{"formula": "InCdTlBr₆", "sg": "P312, #149", "xc": "r²SCAN+rVV10", "calculated band gap Eg [eV]": 2.6}
{"formula": "PdMn₂Ti₃", "sg": "P4/mmm, #123", "case": "keeping the Hf₃Mn₂Pd lattice", "xc": "r2SCAN", "calculated band gap Eg [eV]": 0.0}
{"formula": "Ga₄PAs₂Sb", "sg": "Pmm2, #25", "case": "keeping the Al₄PAs₂Sb lattice", "xc": "r2SCAN", "calculated band gap Eg [eV]": 0.6}
{"formula": "ordered BeSe₀.₅Te₀.₅", "sg": "P4̄m2, #115", "xc": "HSE06", "calculated band gap Eg [eV]": 2.6}
{"formula": "Al₂GaInP₄", "sg": "P4̄m2, #115", "xc": "HSE06", "calculated band gap Eg [eV]": 2.3}
{"formula": "Mo6CoCu", "sg": "Pm-3", "xc": "HISS", "calculated band gap Eg [eV]": 0.0}
{"formula": "ordered Mg₀.₅Zn₀.₅Se", "sg": "Pna2₁, #33", "xc": "revPBE0", "calculated band gap Eg [eV]": 3.7}
{"formula": "Pd₂Fe₂Cr", "sg": "Fmmm, #69", "xc": "r2SCAN", "remark": "doubtful", "calculated band gap Eg [eV]": 0.0}
{"formula": "Bi₃AsS₆", "sg": "R3m, #160", "xc": "GW (G0W0@HSE06)", "calculated band gap Eg [eV]": 0.8}
{"formula": "ZrO2", "sg": "P42/nmc", "case": "+2% uniaxial strain along [100]", "xc": "HSE06", "calculated band gap Eg [eV]": 5.6, "measured": "unstrained ZrO2 (tetragonal, P42/nmc): band gap 5.8 eV"}
{"formula": "Ta₆C₅", "sg": "C2/m, #12", "case": "ε_biax = +2% in the (001) plane", "xc": "LDA", "calculated band gap Eg [eV]": 0.0}
{"formula": "Mg3ZnO4", "sg": "R-3m", "case": "+1.6% uniaxial strain along [1-100], other dimensions held", "xc": "HSE06", "calculated band gap Eg [eV]": 5.0}
{"formula": "InLaO₃", "sg": "P6₃/mmc, #194", "xc": "r2SCAN", "calculated band gap Eg [eV]": 2.7}
{"formula": "Mg₄TeS₂Se", "sg": "Pmm2, #25", "xc": "PBE0", "calculated band gap Eg [eV]": 3.3}
{"formula": "VO₂F", "sg": "Imma, #74", "case": "keeping the TaO₂F lattice", "xc": "HSE06", "calculated band gap Eg [eV]": 1.1}
{"formula": "TiNb₂SiC₄", "sg": "P3m1, #156", "case": "sheared by +1.5% between the [11̄00] and [0001] axes", "xc": "HSE06", "calculated band gap Eg [eV]": 0.0}
{"formula": "RhNbSb", "sg": "F4̄3m, #216", "xc": "HSE06", "calculated band gap Eg [eV]": 0.0}
{"formula": "CuNi", "sg": "Pmmn, #59", "xc": "PBEsol", "calculated band gap Eg [eV]": 0.0}
{"formula": "ThCd₂S₄", "sg": "Cmmm, #65", "xc": "DD-RSH-CAM+SOC", "calculated band gap Eg [eV]": 1.5}
{"formula": "wurtzite BeO", "sg": "P63mc", "case": "at 4 GPa", "xc": "PBEsol+D3", "calculated band gap Eg [eV]": 7.6, "measured": "BeO (P63mc) at ambient pressure: band gap 10.6 eV"}
{"formula": "CdCaO₂", "sg": "Pnma, #62", "xc": "LDA", "calculated band gap Eg [eV]": 0.7, "measured": "Cd0.5Ca0.5O (alloy, Fm-3m): optical gap 2.83 eV"}
{"formula": "Pd₂Rb₃KO₄", "sg": "Cm, #8", "xc": "HSE06", "calculated band gap Eg [eV]": 3.1}
{"formula": "CaMgGe", "sg": "P4/nmm", "xc": "HSE06", "calculated band gap Eg [eV]": 0.5}
{"formula": "AlNiFeTi", "sg": "F4̄3m, #216", "case": "ε_biax = +3% in the (001) plane", "xc": "r2SCAN", "calculated band gap Eg [eV]": 0.0}
{"formula": "NiPt₂Fe", "sg": "P4/mmm, #123", "case": "+1% biaxial strain in (001), no Poisson relaxation", "xc": "HSE06", "calculated band gap Eg [eV]": 0.0}
{"formula": "ordered PtAl₀.₇₅Ga₀.₂₅", "sg": "Im3̄m, #229", "xc": "HSE06", "calculated band gap Eg [eV]": 0.0}
{"formula": "CuBC₄N₄", "sg": "P4̄3m, #215", "case": "ε_biax = -1.6% in the (001) plane", "xc": "GW (G0W0@r²SCAN)", "calculated band gap Eg [eV]": 5.1}
{"formula": "Nb₂CaO₆", "sg": "C2/m, #12", "xc": "HSE06", "calculated band gap Eg [eV]": 5.3}
{"formula": "LuVO4", "sg": "I41/amd", "case": "on the lattice of BiVO4", "xc": "HSE06", "calculated band gap Eg [eV]": 4.3, "measured": "LuVO4 (I41/amd): optical gap 3.76 eV (at an unstated temperature, by optical absorption, on a single crystal)"}
{"formula": "NiZr₂Ge", "sg": "P2₁/m, #11", "xc": "HSE06", "calculated band gap Eg [eV]": 0.0}
{"formula": "ordered AlP₀.₂₅As₀.₇₅", "sg": "R3m, #160", "case": "ε_biax = +2% in the (0001) plane", "xc": "PBEsol+D3(BJ)", "calculated band gap Eg [eV]": 1.3}
{"formula": "α-O", "sg": "C2/m, #12", "case": "at 4.5 gigapascals", "xc": "HSE06+D3(BJ)", "calculated band gap Eg [eV]": 4.0}